r2SCAN predicts that orthorhombic CoFe3 [Immm] (+4.5% (010) biaxial strain) has a computed band gap of 0.00 eV. r²SCAN+D3(BJ) gives Hf6SnBi2 [P-62m] (+1.5% uniaxial strain along [0001]) a computed band gap of 0.00 eV. DD-r²SCANH gives orthorhombic ordered KLi2Sb0.5As0.5 [Pmm2] (+0.75% (001) biaxial strain) a computed band gap of 1.79 eV. rVV10 gives triclinic C9H7P3 [P-1] (constrained to the C9H7As3 lattice) a computed band gap of 1.01 eV. TASK predicts that trigonal ordered PbZnS1.75Se0.25 [P3m1] has a computed band gap of 0.00 eV. r2SCAN predicts that In2Ga3N5 [Cm] has a computed band gap of 0.86 eV. In the lab, In2Ga3N5 (alloy, P63mc) shows a band gap of 2.05 eV (film, optical transmission). HSE06 gives Hf2WAl2Ga [C2/m] (+2.25% shear strain between [001] and [010]) a computed band gap of 0.00 eV. LDA predicts that rhombohedral N5Sc4Y [R-3m] has a computed band gap of 0.00 eV. SCAN+rVV10 gives orthorhombic Cd2O5Sr3 [Immm] (constrained to the Sr3Cu2O5 lattice) a computed band gap of 0.00 eV. WC gives tetragonal Ca2O4V [I4/mmm] a computed band gap of 0.00 eV. HSE06 predicts that RbKCu4Cl4I2 [Pm] has a computed band gap of 3.46 eV. HSE06 predicts that orthorhombic CuRu5W2 [Amm2] has a computed band gap of 0.00 eV. HSE06+D3(BJ) predicts that monoclinic GePdS4 [P2/m] has a computed band gap of 0.58 eV. HSE06 predicts that GaB4AsSb4 [Cm] (-3.6% biaxial strain in the (001) plane) has a computed band gap of 0.00 eV. HSE06 predicts that tetragonal Ag3Al3Co2 [P4/mmm] (P = 5 GPa) has a computed band gap of 0.00 eV. PBEsol gives tetragonal MgP2Pb [I-42d] a computed band gap of 0.42 eV. r²SCAN+rVV10 predicts that hexagonal AuIn3Rh2Y3 [P-62m] has a computed band gap of 0.00 eV. HSE06 predicts that Sc2Hf5ZrN8 [I4/mmm] has a computed band gap of 0.00 eV. r2SCAN gives tetragonal NiTa2 [I4/mmm] (constrained to the Ta2Pt lattice) a computed band gap of 0.00 eV. In experiments on unstrained NiTa2 (C16, I4/mcm), the band gap is 0 eV (a metal, no gap). OFR2 gives Al3S4 [C2/m] a computed band gap of 0.00 eV. BEEF-vdW predicts that triclinic C10H8BCl2N2 [P-1] (remark: doubtful: the gap is so narrow that the bands may be crossed or inverted) has a computed band gap of 0.06 eV. r²SCAN+D4 gives rhombohedral CS14 [R-3m] a computed band gap of 2.58 eV. PBEsol gives Ba2TiO2S2 [P21/m] a computed band gap of 2.40 eV. MS0 predicts that orthorhombic Al2CoNi3 [Pmmm] (collinear up-up-down state) has a computed band gap of 0.00 eV. SCAN gives rhombohedral Al2Ga4InN7 [R3m] a computed band gap of 1.28 eV. LDA predicts that monoclinic Au2Pd6Re [C2/m] has a computed band gap of 0.00 eV. HSE06 gives HfCoGa2 [Cmcm] (-1% biaxial strain in the (100) plane) a computed band gap of 0.00 eV. MVS predicts that orthorhombic CrIr5Sc6 [Immm] has a computed band gap of 0.00 eV. HSEsol gives monoclinic Cu2Si2Zn [C2/m] (-2% (001) biaxial strain) a computed band gap of 0.00 eV. evGW@r²SCAN predicts that trigonal Pb3Se9SrTa2 [P-3m1] has a computed band gap of 0.82 eV. HSE06 predicts that La2Co2Ge [R-3m] has a computed band gap of 0.00 eV. HISS+SOC predicts that monoclinic Cl4H2Sn2 [P21/c] has a computed band gap of 4.92 eV.